Calculated properties

zinc blende gallium phosphide (F-43m) / PBE+D3 (remark: doubtful: it includes the strain energy of another functional's geometry) / formation energy -0.43 eV/atom [experiment: formation enthalpy -24.4 kcal/mol (sphalerite, 298 K, dissociation pressure)]
ScGa2AlN4 (Cm) / PBE / formation energy -0.71 eV/atom
cubic AlPdLi2 (F-43m) / MS2 (remark: doubtful) / density of states within about 0.4 eV of the Fermi level 0.376 states/eV per atom
orthorhombic titanium monosilicide (Cmmm), (010) slab, slab thickness = 6.2 Å / PBE / work function 3.59 eV
trigonal SnSi5C6 (P3m1) / SevenNet-l3i5+D3(BJ) (machine-learned potential) / bulk modulus 215 GPa
NbSiC2 (R3m), P substituting for C (next to 3 Nb and 1 Si), 1 in 14 / LDA (remark: doubtful: it includes the strain energy of another functional's geometry) / substitution energy 0.13 eV
hexagonal WNbS2Se2 (P-6m2), Ta substituting for Nb (Ta(Nb)), 1 of 4 replaced / GFN1-xTB (tight binding) / density of states within about 0.4 eV of the Fermi level 0.538 states/eV per atom
monoclinic AlGaO3, (100) slab, slab thickness = 17.7 Å / LAK (remark: doubtful: it includes the strain energy of another functional's geometry) / surface energy 0.87 J/m2
clausthalite (lead selenide) / PET-MAD-S 1.6 (machine-learned potential) / volume 29.6 Å³/atom [experiment: volume 28.45 Å³/atom (120 K, diffraction)]
MgCdZnO3 (Cm), (010) surface, 10.0 Å film / HSE06@PBE / electron affinity 4.24 eV
Fe2CoAl (P4/mmm) / PBE / density of states within about 0.4 eV of the Fermi level 0.854 states/eV per atom / spin polarisation near the Fermi level -55.98 % / largest spin moment on one atom 2.443 μB
cubic Zr3HfC4 (Pm-3m) / PBEsol / volume 12.6 Å³/atom
monoclinic SnCu2Ag (P2_1/m), Fe substituting for Cu (Fe(Cu)) (next to 2 Ag, 6 Cu and 4 Sn), dopant: Fe, 6.25% / optB88-vdW / density of states within about 0.4 eV of the Fermi level 0.318 states/eV per atom / spin polarisation near the Fermi level -18.84 % / net spin moment of the cell 2.166 μB / largest spin moment on one atom 2.062 μB
monoclinic NiRuGeSi (P2_1) / SevenNet-l3i5 (machine-learned potential) / volume 13.1 Å³/atom
monoclinic Ge3Si5 (Pm) / MACE-MPA-0 (machine-learned potential) / volume 21.4 Å³/atom
hexagonal Mg4PBr5 (P-62m), (10-10) slab, slab thickness = 20.4 Å / PBE+D3(BJ) / theoretical smallest direct gap 2.339 eV